Formula	Symmetry	Case	Theory	Remark	Result	measured
Ge2SbBiSe5	P3m1, #156	two-dimensional (2D) nanosheet, 1 layer	HSE	doubtful	electron affinity (EA) 4.62 eV	-
(11-20) Al2GaIn2As5 surface	R3m, #160	4.1 Å film	vdW-DF-cx	-	E_vac − E_VBM 5.31 eV	-
(110) Al2NiCo surface	P4/mmm, #123	5.9 Å film	DFT-LDA	-	E_surf 2.17 J/m²	-
Pd6Ge2Si	P-62m, #189	-	MACE-MPA-0 (machine-learned potential)	-	c44 73.78 GPa	-
ZnMgO2	P3m1, #156	-	r²SCAN+rVV10	-	calculated direct band gap 2.157 eV	ZnMgO2 (alloy, P63mc): band gap = 4.5 eV (film)
(11-20) NbZrN2 surface	P-6m2, #187	6.1 Å film	GGA-PBE	-	E_surf 2.26 J/m²	-
In6PAs3Sb2	P3m1	neutral As-on-In antisite (site 1 of 6), 36-atom cell	WC	-	DOS within ~0.4 eV of EF 0.490 states/eV per atom	-
ZnI2O6	P3, #143	two-dimensional (2D) nanosheet, 1 layer	PBE+D3(BJ)	doubtful	electron affinity (EA) 1.63 eV	-
TiSi	Cmmm	(100) surface, 10.8 Å film	GGA-PBEsol	-	work function Φ 3.91 eV	-
Sn2Ge2Se3Te	Pm, #6	two-dimensional (2D) nanosheet, 2 layers	PBE0@PBE	-	calculated band gap Eg 1.19 eV	-
naquite (FeSi)	-	(001) facet, 6.6 Å film	SCAN	doubtful: it includes the strain energy of another functional's geometry	E_surf 2.86 J/m²	-
MgCdZn2O4	Pm	-	r²SCAN+D3(BJ)	-	hole conductivity effective mass (directional harmonic mean) 0.691 m0	-
Sn2SSe	P2_1/m, #11	two-dimensional (2D) nanosheet, 1 layer	LAK	doubtful: it includes the strain energy of another functional's geometry	formation energy -0.38 eV per atom	-
IrLaSi3	I4mm, #107	Sr substitutional on La (Sr_{La}), 1 in 5	GGA-PBE	-	DOS within ~0.4 eV of EF 0.310 states/eV per atom	-
VTaC2	R-3m, #166	-	GGA-PBE	-	V/N 10.2 Å³ per atom	-
wurtzite InN	P63mc	Mg substituting for In, 1 in 18	DFT-LDA	-	calculated E_gap (HOMO-LUMO) 0.000 eV	-
CrBr3	-	two-dimensional (2D) nanosheet	GGA-PBEsol	-	electron affinity (EA) 4.61 eV	-
SnSi2Ge3	P3m1	-	GGA-PBE	-	V/N 24.6 Å³ per atom	-
BiNbLi2O6	R-3, #148	P substitutional on O (P_{O}), 16.7% P	GGA-PBE	-	total spin magnetic moment of the cell 1 μ_B; maximum local spin moment 0.325 μ_B	-
FeMgF4	-	(100) thin film, about 10 Å thick ({110} on the underlying tetragonal axes)	r²SCAN	-	E_vac − E_VBM 5.03 eV	-
(001) Th2S3-type Ti2O3 surface	-	4.1 Å film	GGA-PBE	-	average nearest-neighbor distance 1.895 angstrom; film thickness t from the outermost nuclear positions 3.120 angstrom; minimum interatomic distance 1.792 angstrom	-
Nb5TaZr2N5	Pmm2, #25	-	r²SCAN	-	lattice parameter along the a axis 4.415 angstrom; unit-cell parameter b 4.435 angstrom; lattice constant c 8.740 angstrom	-
(110) rock salt SnSe surface	Fm-3m, #225	14.7 Å film	r²SCAN	-	average nearest-neighbor distance 2.878 angstrom; film thickness t from the outermost nuclear positions 12.62 angstrom; minimum interatomic distance 2.814 angstrom	-
cubic Ag2O	Pn-3m, #224	-	GGA-PBE	-	V/N 18.6 Å³ per atom	volume = 17.98 Å³/atom (diffraction)